Simulation summary

formula & symmetry & system & theory & remark & result & experiment \\
\hline
Mn$_4$Ni$_3$Pd & #229 & at 4 GPa & DFT (PBEsol) & - & DOS within ~0.4 eV of E$_F$ 0.810 states/eV per atom; highest spin magnetic moment among all atomic sites 3.210 μ_B & - \\
ordered Cd$_{0.5}$Zn$_{0.5}$S$_{0.5}$Se$_{0.5}$ & #25 & - & Stillinger-Weber (force field) & - & G$_{Hill}$ 36.44 GPa; VRH Young's modulus 92.91 GPa; polycrystalline Poisson's ratio ν (Hill average) 0.275; isotropic aggregate V$_P$ 4.822 km/s; transverse elastic wave velocity in the polycrystal 2.686 km/s; Debye temperature (elastic) 309.8 K & - \\
SrAlGeH & #156 & - & DFT (PBE) & - & atomic volume 20 Å3/atom & - \\
ZrSiC$_2$ & #8 & -3% uniaxial strain along [001] & DFT (PBE) & - & longest Si–neighbour distance in the first coordination sphere 2.020 Å; mean transverse strain ε$_{trans}$ 0.578 % & - \\
Au$_2$WS$_4$ & #111 & -3% uniaxial strain along [110] & GW (G0W0@PBEsol) & - & theoretical smallest direct gap 1.701 eV & - \\
YSc$_2$N$_3$ & #164 & +1% uniaxial strain along [0001] & PET-OMat-S+D3(BJ) (machine-learned potential) & without LO-TO splitting & highest optical phonon frequency at Γ 620 cm-1 & - \\
ordered Ta$_{0.5}$Nb$_{0.5}$HfSi$_2$ & #47 & - & MACE-MPA-0 (machine-learned potential) & - & E$_f$ -0.4 eV atom⁻¹ & - \\
cubic SrSnO3 & Pm-3m & - & DFT (PBE) & - & polycrystalline Poisson's ratio ν (Hill average) 0.244; isotropic aggregate V$_P$ 6.537 km/s; transverse elastic wave velocity in the polycrystal 3.804 km/s; Debye temperature (elastic) 523.0 K & - \\
SnSi$_2$O$_6$ & #5 & on the lattice of TiSi2O6 & DFT (PBEsol) & - & average nearest-neighbour interatomic distance 1.662 Å; Sn-site bond length averaged over the 4 nearest neighbours 1.937 Å & - \\
ScInCd$_2$Al$_2$O$_8$ & #6 & at 12 GPa & SevenNet-0 (machine-learned potential) & - & atomic volume 11 Å3/atom & - \\
GdZrCo$_{12}$P$_7$ & #174 & - & PBE+U & - & a-axis lattice constant 8.970 Å; lattice constant c 3.572 Å & - \\
Co & Fm-3m & - & DFT (r2SCAN) & - & atomic volume 11 Å3/atom & volume = 11.13 Å³/atom (diffraction) \\
zinc blende cadmium sulfide & #216 & - & hybrid DFT (HSE06) & - & theoretical bandgap energy 1.7 eV & band gap = 2.42 eV (sphalerite, 298 K) \\
zinc blende gallium antimonide & - & +1.5% biaxial strain in the (110) plane & r2SCAN+SOC & - & elastic strain energy 4.640 meV per atom; average in-plane stress (tensile positive) 1.648 GPa & - \\
BiSbTe$_3$ & - & 2D sheet & DFT (PBEsol) & - & valence band maximum below the vacuum level 5.1 eV & - \\
LuSiGeTaO$_8$ & #119 & - & SevenNet-0 (machine-learned potential) & - & atomic volume 11 Å3/atom & - \\
SbBN$_2$ & #187 & - & DFT (LDA) & - & frequency of the lowest Γ-point optical mode (negative values denote imaginary frequencies) -431.3 cm-1 & - \\
ReS6Se2Sn3 & P3m1, No. 156 & - & vdW-DF-cx & - & DOS within ~0.4 eV of E$_F$ 0.283 states/eV per atom & - \\
Zr$_6$NbN$_7$ & #166 & -1% biaxial strain in the (0001) plane & DFT (PBEsol) & - & a-axis lattice constant 3.170 Å; lattice constant c 55.28 Å; mass density 7.643 g/cm3; average nearest-neighbour interatomic distance 2.250 Å; minimum distance from Nb to its nearest neighbors 2.215 Å; longest Nb–neighbour distance in the first coordination sphere 2.215 Å & - \\
LiBaBiTeO6 & F-43m & - & SevenNet-l3i5 (machine-learned potential) & - & atomic volume 13 Å3/atom & - \\
Ba2ZrSnO6 & P4/mmm & - & DFT (r2SCAN) & - & atomic volume 14 Å3/atom & - \\
MnCoGe & P63/mmc & +2% biaxial strain in the (0001) plane & DFT (PBEsol) & - & a-axis lattice constant 4.103 Å; lattice constant c 4.976 Å; mass density 8.538 g/cm3; average nearest-neighbour interatomic distance 2.409 Å; minimum distance from Co to its nearest neighbors 2.369 Å; longest Co–neighbour distance in the first coordination sphere 2.676 Å & unstrained MnCoGe (P63/mmc): a = 4.067, c = 5.284 Å (neutron diffraction) \\
TiS & P-6m2 & -2% uniaxial strain along [0001] & DFT (PBEsol) & without LO-TO splitting & highest optical phonon frequency at Γ 398 cm-1 & - \\
Li$_3$Al$_2$Sb$_2$ & #12 & - & DFT (PBEsol) & - & E$_f$ -0.1 eV atom⁻¹ & - \\